DFT results

Formula	Space group	Case	Method	Result	expt.
SnAu₂La₂As	#187	(112̄0) surface plane, 7.0 Å slab	PBEsol	WF 3.74 eV	-
B1 lutetium monosulfide	-	-	PBE+D3(BJ)	volume 18.8 Å^3/atom	volume = 18.85 Å³/atom (diffraction)